{"formula": "LiGaSe2", "sg": "Pna2_1, No. 33", "lab value": "band gap = 3.34 eV (single crystal, 298 K)", "xc": "HSE", "calculated smallest direct gap [eV]": 3.26}
{"formula": "Ba2AlTaO6", "sg": "Fm-3m", "xc": "HSE", "calculated smallest direct gap [eV]": 5.18}
{"formula": "LuSI", "sg": "Pmmn", "xc": "HSE", "calculated smallest direct gap [eV]": 3.39}
{"formula": "Cs4RbF5", "sg": "I4/m, No. 87", "xc": "HSE", "calculated smallest direct gap [eV]": 7.40}
{"formula": "Tl2CdO2Cl4", "sg": "Cm", "xc": "HSE", "calculated smallest direct gap [eV]": 2.05}
{"formula": "LaBS3", "sg": "Pna21", "lab value": "band gap = 2.9 eV (powder, diffuse reflectance)", "xc": "r2SCAN+rVV10", "calculated smallest direct gap [eV]": 2.78}
{"formula": "HP1-SiS2", "xc": "r²SCAN", "calculated smallest direct gap [eV]": 3.84}
{"formula": "Be(OH)2", "sg": "P2_12_12_1, No. 19", "xc": "HSE", "calculated smallest direct gap [eV]": 7.28}
{"formula": "In4TiGe3O14", "sg": "P2_1, No. 4", "xc": "HSE", "calculated smallest direct gap [eV]": 3.28}
{"formula": "LiScF4", "sg": "I41/a", "xc": "r²SCAN", "calculated smallest direct gap [eV]": 7.01}
{"formula": "ZrCl2", "sg": "R-3m, No. 166", "xc": "HSE06+D3", "calculated smallest direct gap [eV]": 2.10, "calculated density [g/cm^3]": 4.40, "decomposition energy (negative if stable) [meV/atom]": -110}
{"formula": "TlBiCl6", "sg": "C2, No. 5", "xc": "HSE", "calculated smallest direct gap [eV]": 3.15}
{"formula": "CdI", "sg": "P2_1/m, No. 11", "xc": "r2SCAN+D4", "calculated smallest direct gap [eV]": 2.49}
{"formula": "PbI2", "sg": "R3m, No. 160", "lab value": "PbI2 (P-3m1): band gap = 2.55 eV", "xc": "HSE", "calculated smallest direct gap [eV]": 3.19}
{"formula": "AgMg2InTe4", "sg": "Pc, No. 7", "xc": "HSE", "calculated smallest direct gap [eV]": 1.93}
{"formula": "HAsO2", "sg": "Cmm2, No. 35", "xc": "r²SCAN", "calculated smallest direct gap [eV]": 4.12}
{"formula": "β-HfNBr", "xc": "HSE", "calculated smallest direct gap [eV]": 3.48}
{"formula": "As4XeKrO6", "sg": "P1, No. 1", "xc": "HSE", "calculated smallest direct gap [eV]": 5.70}
{"formula": "SnGeS4", "sg": "C2/m", "xc": "HSE", "calculated smallest direct gap [eV]": 1.94}
{"formula": "Sr3PO4N", "sg": "Fmm2, No. 42", "xc": "r²SCAN", "calculated smallest direct gap [eV]": 4.51}
{"formula": "CaCN2", "sg": "R-3m", "xc": "HSE", "calculated smallest direct gap [eV]": 5.67}
{"formula": "Sr2DyCu3O6", "sg": "P4/mmm, No. 123", "xc": "r²SCAN", "remark": "4f levels left out", "calculated smallest direct gap [eV]": 0.88}
{"formula": "CdTaF7", "sg": "Imma, No. 74", "xc": "HSE", "calculated smallest direct gap [eV]": 6.75}
{"formula": "Sb2Se3", "sg": "P2_1/c, No. 14", "lab value": "Sb2Se3 (Pnma): smallest direct gap = 1.22 eV", "xc": "HSE", "calculated smallest direct gap [eV]": 1.62}